r2SCAN+D3(BJ) predicts that an isolated sheet of monoclinic Hf3TiS2Se6 (C2, No. 5) (1 layer thick) has a formation energy of -1.5 eV/atom. r²SCAN gives the monoclinic FrGaS2(001) surface (C2/c, No. 15) (t_film = 10.9 Å) a CBM depth below vacuum of 2.4 eV. HSE06 gives the monoclinic MgZnGa(100) surface (C2/m, No. 12) (t_film = 11.3 Å) a calculated band gap of 0.0 eV. PBEsol gives the triclinic LiC2HO2(010) surface (P-1, No. 2) (t_film = 4.7 Å) a slab thickness d between the centres of the outermost atoms of 2.977 Å and a smallest interatomic separation of 1.094 Å. optB86b-vdW gives the tetragonal MgSc2Zn(110) surface (P4/mmm, No. 123) (t_film = 9.4 Å) (remark: doubtful: it includes the strain energy of another functional's geometry) a surface formation energy of 1.3 J m-2. HSE06 gives hexagonal Ti4ZnInO2 (P-6m2, No. 187) a density of states N(E) averaged over approximately EF ± 0.4 eV of 0.494 states/eV per atom. WC predicts that a film, in (10-10) orientation, of Ca3Mg3In2Ga (~14 Å thick, indexed on the ordered crystal's axes, outermost Ca replaced by Sr) (remark: doubtful) has a density of states N(E) averaged over approximately EF ± 0.2 eV of 0.621 states/eV per atom. LDA gives the monoclinic AgBi2F8(110) surface (C2/m, No. 12) (t_film = 3.5 Å) a work function of 7.1 eV. HSE06 gives tetragonal Mg2Ga5 (I4/mmm, No. 139) a density of states N(E) averaged over approximately EF ± 0.4 eV of 0.209 states/eV per atom. PBEsol gives a neutral Cu vacancy (site 2 of 2) in MgCu6Al (P-6m2) (24-atom cell, from the pure elements) a defect formation energy of 0.9 eV. MS-PBEl gives a vanadium dopant on a zirconium site in rhombohedral Zr2PdAl3 (R-3m, No. 166) (1 in every 8 substituted) a density of states N(E) averaged over approximately EF ± 0.4 eV of 0.691 states/eV per atom, a spin polarization near the Fermi level of -7.56 %, a total spin moment per cell of 4.455 μB and a largest on-site spin moment of 2.310 μB. PBEsol predicts that the (11-20) surface of InBiTe2 (R-3m) (9.0 Å film) has a surface formation energy of 0.4 J m-2. HSE06 gives cubic H8N2ClF (F-43m, No. 216) a formation energy of -0.7 eV/atom. r²SCAN gives HfZr2Ti4N7 (R3m) a density of states N(E) averaged over approximately EF ± 0.4 eV of 0.380 states/eV per atom. In experiments on GaTe (P63/mmc), the smallest direct gap is 1.45 eV (film, optical transmission). r2SCAN+D3(BJ) gives P substituting for Te in hexagonal GaTe (P63/mmc) (1 in 16) a calculated widest DOS gap near the Fermi level EF of 0.261 eV and a calculated energy gap between occupied and unoccupied states of 0.000 eV. PBEsol gives the (11-20) surface of Al4NP3 (R3m) (3.7 Å film) an ionization energy of 5.9 eV. HISS+SOC gives the rhombohedral Li6UO6(10-11) surface (R-3m, No. 166) (t_film = 15.5 Å) a calculated minimum direct band gap of 4.764 eV. r²SCAN gives tetragonal PtNiRu2 (P4mm, No. 99) an elastic constant C44 of 165.6 GPa, a Poisson's ratio (Hill) of 0.277, a speed of sound (longitudinal, polycrystalline) of 5.790 km s⁻¹, a transverse acoustic velocity vT in polycrystalline form of 3.214 km s⁻¹ and a ΘD (elastic) of 450.4 K. r²SCAN predicts that triclinic FePO4 (P-1, No. 2) has an a-axis length of 5.267 Å, a cell parameter along the b axis of 5.318 Å and a cell length c of 6.337 Å. r2SCAN+SOC predicts that a neutral O vacancy (next to 1 Cr and 2 Sc) in Sc2IrCrO8 (Cmmm) (24-atom cell) has a density of states N(E) averaged over approximately EF ± 0.4 eV of 0.357 states/eV per atom, a total spin moment per cell of 5.293 μB, a largest on-site spin moment of 1.970 μB and a largest single-atom μ_orb (magnitude) of 0.212 μB. SOGGA predicts that an iron dopant on a chromium site in trigonal HfCrAs (P31m, No. 157) (1 in every 9 substituted) has a density of states N(E) averaged over approximately EF ± 0.4 eV of 0.675 states/eV per atom, a spin polarization near the Fermi level of 1.68 %, a total spin moment per cell of 0.718 μB and a largest on-site spin moment of 1.213 μB. HSEsol gives the D019 Ti3Sn(10-10) surface (P6_3/mmc, No. 194) (t_film = 10.1 Å) a density of states N(E) averaged over approximately EF ± 0.2 eV of 0.954 states/eV per atom. PBEsol gives orthorhombic Fe3PtNi4 (Pmmm, No. 47) a density of states N(E) averaged over approximately EF ± 0.4 eV of 0.938 states/eV per atom, a spin polarization near the Fermi level of -47.53 % and a largest on-site spin moment of 2.892 μB. TASK predicts that the (100) surface of KCdAs (P4/nmm) (11.3 Å film) has an ionization energy of 3.1 eV.